DFT results

Ca3Cu2Ga9 in Immm / DFT (r2SCAN) / absorption of a small sphere in water (400 to 700 nm): 11 μm²/μm³ / absorption of a small sphere in water (700 to 1350 nm): 3.6 μm²/μm³
LaBiTe in Pnma / r2SCAN+rVV10 / bulk modulus: 55 GPa
Mn2GaC in R-3m / DFT (r2SCAN) / largest spin moment within a sphere: 2.35 μB [experiment: Mn2GaC (P63/mmc): ordered moment 1.51 μB (film, 150 nm, for Mn, 300 K, neutron diffraction)]
Cu2MnSnTe3S in Cm / hybrid DFT (HSE06) / calculated band gap: 0.87 eV
CuCo2(AsO4)2 in P-1 / r2SCAN+U / net magnetic moment: 0.00 μB per atom
Ti5NbRh4 in P4/mmm / DFT (r2SCAN) / plasma frequency: 4.20 eV / rms Fermi velocity: 3.35 ×10⁵ m/s / resistivity times mean free path: 9.90 ×10⁻¹⁶ Ω m² / lowest plasma frequency: 2.02 eV / highest plasma frequency: 4.94 eV / resistivity times mean free path along best axis: 7.18 ×10⁻¹⁶ Ω m²
Hf3Co2Cu3 in P-62m / DFT (r2SCAN) / log moment slope with log volume: 5.05 / hydrostatic bulk modulus: 143 GPa
C24H24MnN6O8S2 in P-1 / r2SCAN+rVV10 / mean electron effective mass: 7.50 electron masses
KPI3 in P-1 / r2SCAN+rVV10 / volume: 40.1 Å³ per atom
KAgSbBr5 in C2/c / r2SCAN+rVV10 / energy above hull: 57 meV/atom / cohesive energy: 2.69 eV/atom / density: 4.16 g/cm³ / formation energy with spin-orbit coupling: -0.892 eV/atom
Cs4LaAc3Te8 in R-3m / r2SCAN+rVV10 / mean Bader charge (Cs): 0.76 e / mean Bader charge (La): 1.78 e / mean Bader charge (Ac): 1.92 e / mean Bader charge (Te): -1.33 e
Au5InTe in P4/mmm / DFT (r2SCAN) / colour CIELAB (L*): 85 / colour CIELAB (a*): 1 / colour CIELAB (b*): 6 / colour CIELAB (C*): 6